DFT results

In3GaSeS3 (Pm), -3% biaxial strain in the (001) plane, other dimensions held by HISS+SOC => computed E<sub>g</sub> (direct) 3.041 eV
TiAs<sub>2</sub>O<sub>6</sub>Cl<sub>2</sub> (P-3, trigonal) by SCAN0 => computed E<sub>g</sub> (direct) 5.657 eV
K<sub>2</sub>LiI<sub>2</sub>Br (Immm, orthorhombic) by HSE12 => computed E<sub>g</sub> (direct) 5.350 eV
Na<sub>2</sub>SnTeO<sub>6</sub> (R3, rhombohedral), uniaxial ε_[0001] = +2%, ε<sub>⊥</sub> = 0 by HSE06 hybrid DFT => computed E<sub>g</sub> (direct) 4.494 eV
ordered CdS<sub>0.8</sub>Te<sub>0.2</sub> (I-4m2, tetragonal) by r2SCAN meta-GGA => computed E<sub>g</sub> (direct) 0.953 eV; vs observed: CdS0.8Te0.2 (alloy, wurtzite, P63mc): optical gap = 2.0 eV (film, direct allowed transition, optical transmission)
Zn<sub>4</sub>Sn<sub>3</sub>GeN<sub>8</sub> (P1, triclinic), P = 15 GPa by HSE12s => computed E<sub>g</sub> (direct) 2.372 eV
MgGa<sub>2</sub>Se<sub>2</sub>Te<sub>2</sub> (P1, triclinic) by HSE06 hybrid DFT => computed E<sub>g</sub> (direct) 2.434 eV
Sr<sub>2</sub>MgTeO<sub>6</sub> (C2/m, monoclinic) by r2SCAN meta-GGA => computed E<sub>g</sub> (direct) 3.480 eV
Cu2MgSiTe4 (I-42m) by HSE06 hybrid DFT => computed E<sub>g</sub> (direct) 1.608 eV, hole eff. mass (directional harmonic avg.) 0.261 mₑ
InNbO4 (F-43m) by DFT (PBEsol) => computed E<sub>g</sub> (direct) 4.449 eV
KBeP (P-6m2, hexagonal) by HSE06 hybrid DFT => computed E<sub>g</sub> (direct) 2.015 eV, modulus of rigidity (Hill average) 36.65 GPa, E<sub>Hill</sub> 87.83 GPa, C11 142.4 GPa, C12 31.38 GPa, C13 7.41 GPa
ordered Al<sub>0.5</sub>Ga<sub>0.5</sub>Se (Cm, monoclinic), cell parameters taken from AlGaTe<sub>2</sub> by r2SCAN+D3(BJ) => computed E<sub>g</sub> (direct) 1.448 eV
Cu<sub>2</sub>SbPS<sub>8</sub> (C2, monoclinic) by HSE06+D3(BJ) => computed E<sub>g</sub> (direct) 1.776 eV
ordered Sn<sub>0.2</sub>Si<sub>0.8</sub> (C2/m, monoclinic) by HSE06 hybrid DFT => computed E<sub>g</sub> (direct) 0.999 eV
Mg<sub>4</sub>Cd<sub>2</sub>TeSe<sub>5</sub> (P1, triclinic), +1% uniaxial deformation along [001] by HSE06 hybrid DFT => computed E<sub>g</sub> (direct) 2.640 eV
InSbSSe<sub>2</sub> (P3m1, trigonal), sheared by +4.5% between the [11-20] and [1-100] axes by HSE06+D3(BJ) => computed E<sub>g</sub> (direct) 0.782 eV, energy difference ΔE with respect to the unstrained lattice 3.733 meV per atom, shear stress 1.004 GPa
BaHfSb2O8 (C2/m), on the lattice of BaHfAs2O8 by HISS => computed E<sub>g</sub> (direct) 5.168 eV
Na2Hf2O5 (C2/m), +0.75% uniaxial strain along [100] by HSE06 hybrid DFT => computed E<sub>g</sub> (direct) 5.052 eV
Ti<sub>2</sub>HgCl<sub>4</sub> (C2/m, monoclinic), P = 2 GPa by HSE06 hybrid DFT => computed E<sub>g</sub> (direct) 0.877 eV
chalcopyrite MgSiN<sub>2</sub> (I-42d, tetragonal), ε<sub>biax</sub> = +3% in the (001) plane by DD-RSH-CAM => computed E<sub>g</sub> (direct) 5.891 eV; vs observed: MgSiN2 (Pna21): smallest direct gap = 6.35 eV (film, optical transmittance)
ordered MgS<sub>0.5</sub>Te<sub>0.5</sub> (I-42d, tetragonal) by GW (G₀W₀@PBEsol) => computed E<sub>g</sub> (direct) 3.737 eV
MgO (P4<sub>2</sub>/mnm, tetragonal) by SCAN+rVV10 => computed E<sub>g</sub> (direct) 4.120 eV; vs observed: MgO (Fm-3m): band gap = 7.83 eV
Sr5BaO6 (C2/m) by HLE17 => computed E<sub>g</sub> (direct) 4.114 eV
Ba<sub>3</sub>SrHf<sub>4</sub>O<sub>12</sub> (Amm2, orthorhombic), ε<sub>biax</sub> = +2.4% in the (001) plane by HSE12 => computed E<sub>g</sub> (direct) 5.631 eV
alpha-CuInSe<sub>2</sub> by r2SCAN0 => computed E<sub>g</sub> (direct) 1.569 eV; vs observed: band gap = 1.04 eV (chalcopyrite, single crystal, 300 K, spectroscopic ellipsometry)
AgGaI4 (I-4), at 3 GPa by EV93 => computed E<sub>g</sub> (direct) 2.499 eV
LuFCl<sub>2</sub> (C2/c, monoclinic) by SCAN0 => computed E<sub>g</sub> (direct) 7.527 eV
ordered Sr<sub>0.5</sub>Ca<sub>0.5</sub>Br<sub>2</sub> (Cmmm, orthorhombic), cell parameters taken from SrCaCl<sub>4</sub> by evGW@r2SCAN => computed E<sub>g</sub> (direct) 8.184 eV
wurtzite CdSe (P63mc), +3.38% shear strain between [1-100] and [0001] by r2SCANh => computed E<sub>g</sub> (direct) 1.589 eV; vs observed: unstrained CdSe (α, P63mc): band gap = 1.74 eV (298 K)
CuAgHgSnS<sub>4</sub> (I-4, tetragonal) by B3PW91 => computed E<sub>g</sub> (direct) 1.048 eV
SnHfS<sub>2</sub>Se<sub>2</sub> (P3m1, trigonal), cell parameters taken from SnPtS<sub>2</sub>Se<sub>2</sub> by rVV10 => computed E<sub>g</sub> (direct) 1.042 eV
Cd<sub>2</sub>Sn<sub>2</sub>P<sub>3</sub>Sb (C2, monoclinic) by HISS => computed E<sub>g</sub> (direct) 1.202 eV, hole eff. mass (directional harmonic avg.) 0.180 mₑ